- Al₇P₄As₃ (space group R3m): GFN1-xTB (tight binding) (remark: without LO-TO splitting) top optical phonon 432 cm⁻¹
- In₅GaP₆ (space group Pm): PET-OMat-S+D3(BJ) (machine-learned potential) (remark: without LO-TO splitting) top optical phonon 348 cm⁻¹
- chalcopyrite MgSiN₂: DFT (PBEsol) (remark: without LO-TO splitting) top optical phonon 866 cm⁻¹ [measured: MgSiN2 (wurtzite-derived orthorhombic, Pna21): highest zone-centre phonon = 1026 cm⁻¹ (powder, Raman)]
- In₂NAs (space group P4̄m2): DFT (PBE) (remark: without LO-TO splitting) top optical phonon 385 cm⁻¹
- ordered W₀.₅Mo₀.₅S₁.₅Se₀.₅ (space group P3m1), +1% biaxial strain in the (0001) plane: PBE+D3(BJ) (remark: without LO-TO splitting) top optical phonon 439 cm⁻¹
- NaCuH₂O₂ (space group Pm): SevenNet-l3i5 (machine-learned potential) (remark: without LO-TO splitting) top optical phonon 3651 cm⁻¹
- Cd₃Se₂Te (space group P3m1), +2% biaxial strain in the (0001) plane: DFT (PBEsol) (remark: without LO-TO splitting) top optical phonon 185 cm⁻¹
- CuO (space group P4₂/mmc), +1.5% biaxial strain in the (001) plane, other dimensions held: PET-OMat-S (machine-learned potential) (remark: without LO-TO splitting) top optical phonon 501 cm⁻¹ [measured: unstrained CuO (monoclinic (tenorite), C2/c): highest zone-centre phonon = 625 cm⁻¹ (powder, 300 K, Raman spectroscopy)]
- PbSnO3 (space group Amm2): DFT (PBE) (remark: without LO-TO splitting) top optical phonon 603 cm⁻¹
- tetragonal ZrO₂, +3.6% biaxial strain in the (001) plane, other dimensions held: DFT (PBE) (remark: without LO-TO splitting) top optical phonon 580 cm⁻¹ [measured: unstrained ZrO2 (tetragonal, P42/nmc): highest zone-centre phonon = 648 cm⁻¹ (powder, Raman spectroscopy)]
- zinc-blende GaSb (space group F4̄3m): RPBE+D3 (remark: without LO-TO splitting) top optical phonon 216 cm⁻¹ [measured: highest zone-centre phonon = 226 cm⁻¹ (by Raman scattering, on a bulk sample)]
- ordered TiTa₀.₅Nb₀.₅N₂ (space group Pmm2): SevenNet-0 (machine-learned potential) (remark: without LO-TO splitting) top optical phonon 602 cm⁻¹
- HfV (space group P6̄m2): MACE-MPA-0 (machine-learned potential) (remark: without LO-TO splitting) top optical phonon 96 cm⁻¹
- ordered BaZr₀.₅Ti₀.₅O₃ (space group Amm2), +1% biaxial strain in the (100) plane: PET-MAD-S 1.6+D3(BJ) (machine-learned potential) (remark: without LO-TO splitting) top optical phonon 716 cm⁻¹
- ordered Cd₀.₅Hg₀.₅S (space group P4̄m2), -2.25% biaxial strain in the (001) plane: DFT (PBE) (remark: without LO-TO splitting) top optical phonon 273 cm⁻¹
- TiSi₄C₅ (space group R3m): GFN1-xTB (tight binding) (remark: without LO-TO splitting) top optical phonon 798 cm⁻¹
- BSb, sheet: SevenNet-0 (machine-learned potential) (remark: without LO-TO splitting) top optical phonon 476 cm⁻¹
- Ba₂TiPbO₆ (space group Fm3̄m): DFT-LDA (remark: without LO-TO splitting) top optical phonon 757 cm⁻¹
- PdAu₇ (space group Fm3̄m): DFT-LDA (remark: without LO-TO splitting) top optical phonon 185 cm⁻¹
- ZnGeN₂ (space group R3m): PET-MAD-S 1.6 (machine-learned potential) (remark: without LO-TO splitting) top optical phonon 800 cm⁻¹ [measured: ZnGeN2 (Pna21): highest zone-centre phonon = 785.9 cm⁻¹ (single crystal, polarized micro-Raman)]
- w-BN, -2.25% biaxial strain in the (0001) plane: PET-OMat-S (machine-learned potential) (remark: without LO-TO splitting) top optical phonon 1149 cm⁻¹ [measured: unstrained BN (hexagonal, AA' stacking, P63/mmc): highest zone-centre phonon = 1366 cm⁻¹ (Raman spectroscopy)]
- ScCu₂InO₄ (space group P2/m): SevenNet-0 (machine-learned potential) (remark: without LO-TO splitting) top optical phonon 664 cm⁻¹
- CoCu₂ (space group Fm3̄m): DFT-LDA (remark: without LO-TO splitting) top optical phonon 269 cm⁻¹
- Nb₃Co₂NiSi₃ (space group P3m1): PET-OMat-S (machine-learned potential) (remark: without LO-TO splitting) top optical phonon 352 cm⁻¹
- Li₂NiTiS₄ (space group P2/m): PET-OMat-S (machine-learned potential) (remark: without LO-TO splitting) top optical phonon 419 cm⁻¹
- ordered Sc₀.₅In₀.₅N (space group P4/mmm), at 1.5 GPa: DFT (PBE) (remark: without LO-TO splitting) top optical phonon 498 cm⁻¹
- marcasite-type OsAs₂: PET-MAD-S 1.6 (machine-learned potential) (remark: without LO-TO splitting) top optical phonon 320 cm⁻¹
- ordered K₀.₅Na₀.₅H (space group P4/mmm), +1.5% shear strain between [110] and [001]: BLYP+D3(BJ) (remark: without LO-TO splitting) top optical phonon 915 cm⁻¹
- ZrCl₄ (space group P2/c), -4.5% uniaxial strain along [010], other dimensions held: PBE+D3(BJ) (remark: without LO-TO splitting) top optical phonon 398 cm⁻¹
- ordered WSe₁.₅S₀.₅, two-dimensional structure, +2% biaxial strain in its plane: Stillinger-Weber (force field) (remark: without LO-TO splitting) top optical phonon 456 cm⁻¹
- ordered MgZr₀.₅Ti₀.₅O₃ (space group Fm3̄m): SevenNet-l3i5 (machine-learned potential) (remark: without LO-TO splitting) top optical phonon 927 cm⁻¹
- Sr₂NbZrO₆ (space group P4/mmm): PBE+U (remark: without LO-TO splitting) top optical phonon 688 cm⁻¹